First-principles data

[r2SCAN+U] Sr2CeO4 in Pbam: formation energy = -3.4 eV per atom
[r2SCAN] YZr4Bi in Cmcm: formation energy = -0.3 eV per atom
[r2SCAN] LaFeSi in P4/nmm: formation energy = -0.5 eV per atom
[PBE] Cu3Sb4Se8 in Pm: formation energy = -0.2 eV per atom
[r2SCAN+rVV10] Te5Y in Fmm2, no spin: formation energy = -0.6 eV per atom
[r2SCAN] Ca2CuSi in Amm2: formation energy = -0.4 eV per atom
[r2SCAN+rVV10] HfSiO4 in I41/amd: formation energy = -3.5 eV per atom; vs measured: formation enthalpy -2050 kJ/mol, or -3.542 eV/atom (powder, 298 K, drop solution calorimetry)
[r2SCAN] CaYAlO4 (CALYO) in I4mm: formation energy = -3.5 eV per atom
[r2SCAN] AcGa2Ru in Cmcm: formation energy = -0.5 eV per atom
[r2SCAN] BBa2H7 in P3m1: formation energy = -0.6 eV per atom
[PBE] δ-AuSn: formation energy = -0.2 eV per atom; vs measured: formation enthalpy -30.5 kJ/mol (hexagonal, 298 K)
[PBE] IrB (iridium monoboride) in P6_3/mmc: formation energy = -0.2 eV per atom
[r2SCAN+rVV10] AlCsS4Zn2 in Ima2: formation energy = -1.2 eV per atom
[r2SCAN] geikielite (magnesium titanate): formation energy = -3.2 eV per atom; vs measured: formation enthalpy -1573 kJ/mol (geikielite, rhombohedral, 298 K)
[r2SCAN+rVV10] Ba2Sr2Nb3O10 in I4/mmm: formation energy = -3.2 eV per atom
[r2SCAN+rVV10] BiHLi3S4 in P-6m2: formation energy = -0.9 eV per atom
[r2SCAN] NiThN2 in Cmcm: formation energy = -1.0 eV per atom
[r2SCAN] FeOsSiTi in F-43m: formation energy = -0.6 eV per atom
[r2SCAN] CaCoSi in P4/nmm: formation energy = -0.5 eV per atom
[r2SCAN+rVV10] BaCa4Te5 in R-3m: formation energy = -1.9 eV per atom
[r2SCAN] As2Co2Pr in I4/mmm: formation energy = -0.7 eV per atom
[rev-vdW-DF2] CaI2 (calcium iodide) in P-3m1: formation energy = -1.7 eV per atom; vs measured: formation enthalpy -533.5 kJ/mol (single crystal, 298 K)
[r2SCAN] CuMgO2 in C2/m: formation energy = -1.8 eV per atom
[PBE] PdScY2 in Pnma: formation energy = -0.5 eV per atom
[r2SCAN] AlB2-type ZrB2 in P6/mmm: formation energy = -1.1 eV per atom; vs measured: formation enthalpy -78 kcal/mol (single crystal, 298.15 K)
[r2SCAN+rVV10] HfLaRh2 in Cmcm: formation energy = -0.8 eV per atom
[r2SCAN] As2Mg2Zn in P3m1: formation energy = -0.6 eV per atom
[r2SCAN+rVV10] AlAsO4 (aluminum arsenate) in I4_1md: formation energy = -2.2 eV per atom; vs measured: AlAsO4 (P3121): formation enthalpy -1431.1 kJ/mol (298.15 K)
[r2SCAN+rVV10] ZrTaS4 in P2/m: formation energy = -1.5 eV per atom
[vdW-DF-cx] IRhTe in P-3m1: formation energy = -0.3 eV per atom
[r2SCAN] IrTe2 (iridium ditelluride) in P-1: formation energy = -0.3 eV per atom
[r2SCAN] B1 strontium selenide: formation energy = -2.4 eV per atom; vs measured: formation enthalpy -385.8 kJ/mol (298 K)